Calculated properties

When hcp Cu (P63/mmc) is calculated with SCAN, the DOS within ~0.2 eV of E_F is 0.309 states/eV per atom and the average v_F is 10.53 10⁵ m/s.
We ran r²SCAN on beta-NiMn (with the lattice vectors of NiAl) and found that its DOS within ~0.2 eV of E_F is 0.523 states/eV per atom, its spin polarisation near the Fermi level is -43.46 % and its largest single-site spin moment (m_max) is 3.794 μ_B.
When monoclinic FeSbTe4 (P2/m) is calculated with LDA, the DOS within ~0.2 eV of E_F is 0.620 states/eV per atom.
When tetragonal NiAg2Al3 (P4/mmm) ((001)-plane biaxial strain: -0.75%) is calculated with PBE, the DOS within ~0.2 eV of E_F is 0.309 states/eV per atom, the ΔE vs. the undeformed cell is 0.265 meV/atom and the average in-plane stress (σ_xx + σ_yy)/2 (tensile > 0) is -0.262 GPa.
We ran r²SCAN on rhombohedral AlAg (R-3m) and found that its DOS within ~0.2 eV of E_F is 0.302 states/eV per atom and its average v_F is 10.21 10⁵ m/s.
We ran r²SCAN on hexagonal tantalum diboride and found that its DOS within ~0.2 eV of E_F is 0.319 states/eV per atom, its average v_F is 9.110 10⁵ m/s, its G_VRH is 208.3 GPa, its E_VRH is 512.5 GPa, its elastic stiffness constant C11 is 624.1 GPa and its elastic stiffness constant C12 is 152.0 GPa. When it is measured, the shear modulus is 228 GPa (powder) and the Young's modulus is 478 GPa (ceramic, 298 K, extrapolated to zero porosity).
We ran revPBE on ZrTiSi4 (Amm2) and found that its DOS within ~0.2 eV of E_F is 0.239 states/eV per atom.
When orthorhombic CdSnSSe (Amm2) (at p = 6 GPa) is calculated with vdW-DF, the DOS within ~0.2 eV of E_F is 0.173 states/eV per atom and the average v_F is 4.240 10⁵ m/s.
We ran PBEsol on cubic Ba2TiMoO6 (Fm-3m) and found that its DOS within ~0.2 eV of E_F is 0.344 states/eV per atom.
We ran r²SCAN on monoclinic molybdenum diarsenide (C2/m) and found that its DOS within ~0.2 eV of E_F is 0.324 states/eV per atom.
When monoclinic indium antimonide (C2/m) is calculated with LDA, the DOS within ~0.2 eV of E_F is 0.507 states/eV per atom and the average v_F is 11.65 10⁵ m/s.
When rock salt vanadium carbide is calculated with PBE, the DOS within ~0.2 eV of E_F is 0.571 states/eV per atom and the average v_F is 4.620 10⁵ m/s.
We ran PBEsol on full-Heusler VFe2Al (uniaxial [001] strain of -3%) (remark: doubtful) and found that its DOS within ~0.2 eV of E_F is 0.106 states/eV per atom.
We ran PBE+D3(BJ) on trigonal VSnSe4 (P-3m1) (-3.6% biaxial strain parallel to (0001), zero out-of-plane strain) (remark: doubtful: the average over energy may be far from the value at the Fermi level itself, and can even change the other way) and found that its DOS within ~0.2 eV of E_F is 0.372 states/eV per atom.
When fluorite-type cobalt disilicide (Fm-3m) is calculated with PBEsol, the DOS within ~0.2 eV of E_F is 0.337 states/eV per atom, the average v_F is 7.627 10⁵ m/s, the G_VRH is 73.33 GPa, the E_VRH is 195.5 GPa, the elastic stiffness constant C11 is 262.7 GPa and the elastic stiffness constant C12 is 160.9 GPa. Experimentally, CoSi2 (Fm-3m) has a Young's modulus of 160 GPa, a C11 of 225 GPa (single crystal, 298 K, ultrasonic) and a C12 of 138 GPa (single crystal, 298 K, ultrasonic).
We ran PBE on Co2PtCu4 (R3m) (-1.2% biaxial strain in the (0001) plane) and found that its DOS within ~0.2 eV of E_F is 0.752 states/eV per atom, its spin polarisation near the Fermi level is -56.79 % and its largest single-site spin moment (m_max) is 1.691 μ_B.